crystal & symmetry & case & experimental value & theory & remark & effective mass of electrons [m0] \\
\hline
In4GaAl2P7 & R3m & -2% uniaxial strain along [0001] & - & DFT-PBEsol & - & 0.14 \\
ReNbS$_{2}$Se$_{2}$ & #8 & - & - & PBE+D3(BJ) & doubtful & 0.59 \\
AlInO$_{3}$ & #12 & - & - & DFT-PBE & - & 0.26 \\
PbMgO$_{2}$ & #38 & - & - & DFT-PBEsol & - & 0.40 \\
Mg3Zn5O8 & Imm2 & +0.75% biaxial strain in the (010) plane & - & DFT-PBE & - & 0.25 \\
GeHf$_{2}$N$_{4}$ & #6 & - & - & DFT-PBE & - & 0.41 \\
ZrSi$_{3}$O$_{8}$ & #143 & pressure: 1.5 GPa & - & WC & - & 2.43 \\
CsGeI$_{2}$Br & #47 & - & - & DFT-PBE & - & 0.21 \\
GeSi$_{5}$C$_{6}$ & #156 & +3% [11$\bar{2}$0] uniaxial strain & - & GLLB-SC & - & 0.43 \\
PbTlI$_{2}$Br & #11 & - & - & DFT (LDA) & - & 0.28 \\
Ba$_{2}$OTe & #156 & - & - & DFT-PBE & - & 0.35 \\
RbKBrI & P4/mmm & +3.6% biaxial strain in the (001) plane & - & DFT-r2SCAN & - & 0.39 \\
cubic GeTiO$_{3}$ & - & - & - & WC+SOC & doubtful & 0.27 \\
Al$_{3}$PAs$_{2}$ & #21 & - & - & PBE+D4 & - & 0.38 \\
dicesium trisulfide & #36 & - & - & DFT-r2SCAN & - & 0.68 \\
SnSi$_{5}$C$_{6}$ & #6 & +1.5% biaxial strain parallel to (001) & - & DFT-PBEsol & - & 0.30 \\
ZrHf$_{2}$Si$_{3}$N$_{8}$ & #1 & -1% biaxial strain parallel to (010) & - & DFT-PBEsol & - & 1.09 \\
AlIn$_{2}$Cu$_{3}$O$_{6}$ & #164 & +1% biaxial strain parallel to (10$\bar{1}$0) & - & DFT-PBE & doubtful: the gap is so narrow that the bands may be inverted & 0.55 \\
ordered Cd$_{0.75}$Zn$_{0.25}$F$_{2}$ & - & isolated sheet & - & DFT (LDA) & - & 0.56 \\
In2ScAl2N5 & R3m & - & - & DFT-PBEsol & - & 0.21 \\
ZnCa$_{5}$O$_{6}$ & #187 & - & - & DFT-PBE & - & 0.50 \\
NiCsI$_{3}$ & #194 & - & - & DFT-r2SCAN & doubtful & 1.92 \\
Sn$_{2}$MgSr$_{2}$O$_{7}$ & #113 & - & - & DFT-r2SCAN & - & 0.42 \\
AlGa$_{2}$As$_{3}$ & #44 & +2% biaxial strain parallel to (001) & - & PBEsol+D3(BJ) & - & 0.06 \\
BiSbTe$_{3}$ & #62 & - & - & DFT-PBEsol & doubtful: the gap is so narrow that the bands may be inverted & 0.22 \\
STO & #194 & +2% [1$\bar{1}$00] uniaxial strain, lateral dimensions fixed & SrTiO3 (Pm-3m): electron mass = 1.8 mₑ (roughly, a density-of-states mass, at light doping, below 9 K, from the electronic specific heat, on Nb-doped single crystals) & DFT-PBEsol & - & 0.67 \\
AlB$_{3}$N$_{4}$ & #44 & - & - & r²SCAN+D3(BJ) & - & 0.64 \\
ordered InSe$_{0.75}$S$_{0.25}$ & #156 & -0.5% [1$\bar{1}$00] uniaxial strain & - & PBE+D3(BJ) & - & 0.08 \\
SnHfPb$_{2}$O$_{6}$ & #123 & - & - & DFT-PBE & - & 0.28 \\
ordered Al$_{0.5}$Ga$_{0.5}$BN$_{2}$ & #38 & - & - & DFT-PBEsol & - & 0.48 \\
Ba2AlTaO6 & Fm-3m & - & - & vdW-DF-C09 & - & 0.83 \\
sodium hexafluoroantimonate & #225 & +0.8% [110] uniaxial strain & - & DFT-PBE & - & 0.90 \\